Computed values

When tetragonal ditantalum silicide (space group I4/mcm, #140) ((001)-plane biaxial strain: +3%) is calculated with HSE06 (remark: without LO-TO splitting), the highest optical phonon frequency at Γ is 465 cm⁻¹. We ran revTPSS on MgCdSTe (space group P3m1) (+0.5% uniaxial strain along [0001]) and found that its volume is 29.4 Å³/atom. We ran PET-OMat-S (machine-learned potential) on Mg2Zn5STe6 (space group R3m) and found that its C44 is 15.58 GPa, its Voigt-Reuss-Hill Poisson ratio ν_VRH is 0.312, its speed of sound (longitudinal, polycrystalline) is 3.664 km/s, its speed of sound (shear waves, polycrystal) is 1.916 km/s and its Debye temperature from elastic constants is 206.6 K. We ran PBEsol on tetragonal ordered In2.5Ga0.5S4 (space group I-4, #82) (pressure: 4 GPa) and found that its volume is 19.9 Å³/atom. When B11 CuTi (shear strain of +1.5% between the [100] and [001] directions) is calculated with r²SCAN, the mean nearest-neighbor separation is 2.566 Å, the distance from copper to the closest atom in its first coordination shell is 2.523 Å and the largest Cu–ligand distance in the first coordination shell is 2.716 Å. We ran r²SCAN on monoclinic Ga2InBSb4 (space group Pm, #6) ((001)-plane biaxial strain: +1%) (remark: without LO-TO splitting) and found that its highest optical phonon frequency at Γ is 484 cm⁻¹. We ran WC on ZrRuPdGa (space group F-43m) and found that its near-Fermi-level density of states (DOS, window half-width ≈ 0.2 eV) is 0.680 states/eV per atom and its average Fermi velocity is 3.835 10⁵ m/s. We ran MACE-MPA-0 (machine-learned potential) on orthorhombic IrTi (space group Cmmm, #65) and found that its bulk modulus B is 218 GPa. When monoclinic ZnCaSrS3 (space group C2/c, #15) is calculated with r²SCAN, the computed E_gap is 2.45 eV. When YNbGe (space group P4/nmm) is calculated with vdW-DF3-opt2, the volume is 20.8 Å³/atom. We ran GFN1-xTB (tight binding) on tetragonal In5NP4 (space group I-4, #82) (remark: without LO-TO splitting) and found that its highest optical phonon frequency at Γ is 393 cm⁻¹. When tetragonal Re3Si4 (space group I4/mmm, #139) (pressure: 16 GPa) is calculated with r²SCAN, the near-Fermi-level density of states (DOS, window half-width ≈ 0.2 eV) is 0.353 states/eV per atom. When tetragonal NbZrCO (space group P4/mmm, #123) is calculated with SCAN+rVV10, the volume is 11.6 Å³/atom. When rhombohedral Ni3Si2 (space group R-3m, #166) is calculated with PBEsol, the near-Fermi-level density of states (DOS, window half-width ≈ 0.2 eV) is 0.537 states/eV per atom. When powellite (calcium molybdate) is calculated with mBJ, the computed direct band gap is 4.320 eV. When CaMoO4 (I41/a) is measured, the band gap is 3.87 eV (powder, optical band gap). We ran MS2 on scheelite-type zirconium orthosilicate and found that its computed E_gap is 4.67 eV. When ZrSiO4 (phase not stated) is measured, the band gap is 6.5 eV.